Calculated properties

## MnWO4 (manganese tungstate) (space group Cmcm), H_i× center, 36 atoms per supercell, pure elements as reference
optB88-vdW results
remark: not the ground state; doubtful: it includes the strain energy of another functional's geometry
energy of formation: 1.17 eV

## MgScNi (space group P$\bar{6}$2m)
r2SCAN meta-GGA results
ΔE$_{f}$: -0.24 eV per atom

## CoPt$_{2}$Ni$_{2}$ (11$\bar{2}$0) surface (space group R3m), d$_{slab}$ = 9.2 Å
BEEF-vdW results
net spin moment: 0.76 μB per atom

## Hf$_{3}$GaN (space group Cmcm)
DFT (PBEsol) results
bulk modulus B: 170 GPa

## MnFePdNi (11$\bar{2}$0) surface (space group P3m1), d$_{slab}$ = 6.4 Å
r2SCAN meta-GGA results
remark: doubtful
E$_{vac}$ − E$_{F}$: 4.04 eV

## MnNi3 (space group I4/mmm), (100) surface, 3.5 Å film
r2SCAN meta-GGA results
remark: not the ground state
E$_{vac}$ − E$_{F}$: 4.40 eV

## HfGeO$_{4}$ (space group P$\bar{4}$2$_{1}$m)
DFT (PBEsol) results
C$_{13}$: 152.8 GPa
C$_{33}$: 470.8 GPa
C$_{44}$: 114.5 GPa
VRH Poisson's ratio: 0.279
polycrystalline longitudinal elastic wave velocity v$_{l}$: 6.814 km/s
aggregate shear-wave velocity V$_{S}$: 3.774 km/s

## MgAgZn$_{2}$ (space group I$\bar{4}$m2), $\mathrm{Ag_{Mg}}^{×}$ center, supercell of 32 atoms
HSE06 hybrid DFT results
near-Fermi-level density of states (DOS, window half-width ≈ 0.4 eV): 0.199 states/eV per atom

## Cs$_{3}$AlGa$_{2}$Bi$_{3}$H$_{3}$ (space group R3)
DFT-LDA results
Debye temperature from elastic constants: 184.2 K

## MgSc$_{3}$Ru$_{2}$ (110) surface (space group P4/mmm), d$_{slab}$ = 9.1 Å
DFT (PBEsol) results
E$_{vac}$ − E$_{F}$: 3.92 eV

## Ti6Co5 (space group Cmmm), neutral Ti interstitial, 33-atom cell
r2SCAN meta-GGA results
near-Fermi-level density of states (DOS, window half-width ≈ 0.4 eV): 1.047 states/eV per atom

## ordered InP$_{0.25}$As$_{0.25}$Sb$_{0.5}$ (space group P$\bar{4}$m2), $\mathrm{Sn_{Sb}}$ center, 1/8 substitution
r2SCAN meta-GGA results
a: 4.415 Å
lattice constant c: 12.73 Å
average nearest-neighbor distance at the 4-coordinate dopant site: 2.797 Å
relative change in volume per atom: 0.000 %

## CdZn2S3 (space group Imm2), neutral Zn-on-Cd antisite, 30-atom cell
HSE06 hybrid DFT results
computed maximum gap around the Fermi energy: 2.810 eV
computed gap between the highest occupied and lowest unoccupied levels: 2.810 eV

## LaLu$_{5}$Nb$_{2}$O$_{14}$ (space group C2/m)
SevenNet-0 (machine-learned potential) results
ΔE$_{f}$: -3.36 eV per atom

## FePt$_{5}$Ni$_{6}$ (space group Immm)
r2SCAN+rVV10 results
net spin moment: 0.85 μB per atom

## Co$_{2}$PtNi (space group P4/mmm)
DFT (PBEsol) results
near-Fermi-level density of states (DOS, window half-width ≈ 0.4 eV): 1.160 states/eV per atom
spin polarisation near the Fermi level: -58.69 %
largest local magnetic moment (spin contribution): 1.776 Bohr magnetons

## powellite (CaMoO$_{4}$), $\mathrm{Sc_{Ca}}$ center, 1/8 substitution
HSE12s results
computed maximum gap around the Fermi energy: 4.142 eV
computed gap between the highest occupied and lowest unoccupied levels: 0.000 eV
net magnetic moment of the simulation cell (spin only): 1 Bohr magnetons
largest local magnetic moment (spin contribution): 0.256 Bohr magnetons
experimental value: undoped CaMoO4 (tetragonal scheelite, I41/a): band gap = 4.5 eV (single crystal, optical absorption)

## Ta$_{3}$NbMoS$_{10}$ (space group Cm), $\mathrm{P_{S}}$ center (site 7 of 10), 1/30 substitution
rVV10 results
remark: doubtful: the average over energy may be far from the value at the Fermi level itself, and can even change the other way
near-Fermi-level density of states (DOS, window half-width ≈ 0.4 eV): 0.560 states/eV per atom

## KAgC$_{2}$ (space group P4/mmm)
r2SCAN meta-GGA results
bulk modulus B: 33 GPa

## Ti$_{3}$In (space group Pm$\bar{3}$n), $\mathrm{Ti_{In}}^{×}$ center, supercell of 32 atoms
DFT (PBEsol) results
near-Fermi-level density of states (DOS, window half-width ≈ 0.4 eV): 1.364 states/eV per atom

## chalcopyrite CdGeP2 (space group I-42d), Re substituting for Cd, 1 in 10
r2SCAN meta-GGA results
a: 5.710 Å
lattice constant c: 10.92 Å
average nearest-neighbor distance at the 4-coordinate dopant site: 2.285 Å
relative change in volume per atom: -0.930 %

## CoPt$_{4}$Ni (110) surface (space group P4/mmm), d$_{slab}$ = 7.7 Å
r2SCAN meta-GGA results
net spin moment: 0.76 μB per atom

## HfNbWC$_{3}$ (11$\bar{2}$0) surface (space group P3m1), d$_{slab}$ = 6.3 Å
vdW-DF2 results
near-Fermi-level density of states (DOS, window half-width ≈ 0.2 eV): 0.551 states/eV per atom

## ordered CuIn$_{0.5}$Al$_{0.5}$Te$_{2}$ (space group I$\bar{4}$)
PBEsol+D3(BJ) results
hole eff. mass (directional harmonic avg.): 0.181 m₀

## Pt$_{5}$NiGeSi$_{2}$ (space group C2)
DFT-LDA results
near-Fermi-level density of states (DOS, window half-width ≈ 0.4 eV): 0.334 states/eV per atom

## NaMgSO$_{4}$F (space group C2/c), $\mathrm{Mg_{S}}^{×}$ center, 32 atoms per supercell, pure elements as reference
HSE06 hybrid DFT results
remark: doubtful: it includes the strain energy of another functional's geometry
energy of formation: 7.24 eV

## Ni9Sn2Sb (space group I4/mmm)
r2SCAN meta-GGA results
a: 3.751 Å
lattice constant c: 21.42 Å

## Pd$_{4}$As (space group P$\bar{4}$2$_{1}$c)
HSEsol results
computed band gap: 0.00 eV

## PdS (space group P63/mmc), (11-20) surface, 5.4 Å film
DFT (PBEsol) results
near-Fermi-level density of states (DOS, window half-width ≈ 0.2 eV): 0.587 states/eV per atom

## In2Al3P4Sb (space group Cm), (010) surface, 6.1 Å film
DFT (PBEsol) results
surface energy: 0.78 J/m2

## PuRu (110) surface (space group Pm$\bar{3}$m), d$_{slab}$ = 11.7 Å
DFT-LDA results
remark: doubtful
E$_{vac}$ − E$_{F}$: 3.38 eV

## SrRhO6At (space group P312), neutral H interstitial, 27-atom cell, from the pure elements
DFT (PBEsol) results
remark: doubtful: the cell isn't fully relaxed
energy of formation: 2.23 eV